DFT results

Task: estimate the rev-vdW-DF2 result for LiSrBO3 (space group No. 14).
Answer: calculated band gap 4.49 eV
When LiSrBO3 (P21/c) is measured, the optical gap is 5.81 eV (powder, Gd-doped phosphor study, sol-gel, diffuse reflectance).

Task: estimate the r2SCANh result for the potassium gadolinium fluoride K3GdF6 (space group No. 14).
Answer: calculated band gap 7.77 eV

Q: What does r2SCAN0 give for hexagonal trisodium antimonide (space group No. 194) (r2SCAN+rVV10 optimized structure)?
A: The calculated Eg^dir is 1.92 eV.
When it is measured, the band gap is 1.1 eV (α).

Task: estimate the vdW-DF2 result for the lead bismuth selenide Pb7Bi4Se13 (space group No. 12).
Answer: mean atomic volume 33.4 Å³ per atom
Experiment gives it a volume of 28.80 Å³/atom (300 K, diffraction).

Task: estimate the r2SCAN-L result for TaCl3 (space group C2/m).
Answer: calculated band gap 0.51 eV

Task: estimate the r2SCAN+D4 result for cadmium orthosilicate (space group No. 70).
Answer: unit cell dimension a 5.993 Å, b-axis length 9.767 Å and cell parameter along the c axis 11.856 Å
When it is measured, a = 6.011 Å (single crystal, single-crystal X-ray diffraction, on the paper's own axes).

Task: estimate the rev-vdW-DF2 result for lead tetroxide (space group No. 135).
Answer: mean atomic volume 19.0 Å³ per atom
When it is measured, the volume is 18.20 Å³/atom (293 K, diffraction).

Task: estimate the revTPSS result for Heusler Co2MnSi (space group No. 225).
Answer: mean atomic volume 10.8 Å³ per atom
In experiments on it, the volume is 11.09 Å³/atom (diffraction).

Task: estimate the r2SCAN+rVV10 result for the cesium mercury sulfide Cs2Hg6S7 (space group No. 102).
Answer: E_f -0.54 eV/atom

Q: What does rVV10 give for δ-titanium mononitride?
A: The longitudinal acoustic velocity (vL) is 9.85 km/s, the speed of sound (shear) is 5.85 km/s and the Debye characteristic temperature is 900 K.
When TiN (Fm-3m) is measured, the longitudinal speed of sound is 9.4 km/s (Brillouin scattering), the transverse speed of sound is 5.72 km/s (Brillouin scattering) and the Debye temperature is 636 K (rock-salt (B1)).

Q: What does HSE06 hybrid DFT give for Gd(NO3)(OH)2 (space group P21)?
A: The E_f is -1.52 eV/atom.

Q: What does HSE06+D3 give for CsPbI2Br (space group No. 62)?
A: The mean atomic volume is 43.2 Å³ per atom.
Measurements on CsPbI2Br (P21/m) find a volume of 48.16 Å³/atom (295 K, diffraction).

Task: estimate the QSGW with the vertex result for NbI5 (space group P-1) (on the r2SCAN+rVV10 structure).
Answer: calculated band gap 1.49 eV
When NbI5 (phase not stated) is measured, the band gap is 1.0 eV.

Task: estimate the PBE0 result for Cs3Sb2Br9 (space group P-3m1).
Answer: calculated band gap 3.21 eV
As measured, it has an optical gap of 2.66 eV (powder, exciton absorption peak).

Task: estimate the r2SCAN+D4 result for Cs2ZnGe3Te8 (space group No. 19).
Answer: calculated Eg^dir 0.80 eV
In experiments on it, the band gap is 1.07 eV (orthorhombic).

Task: estimate the vdW-DF3-opt2 result for zircon-type ytterbium vanadate.
Answer: Yb spin magnetic moment ms 0.82 μ_B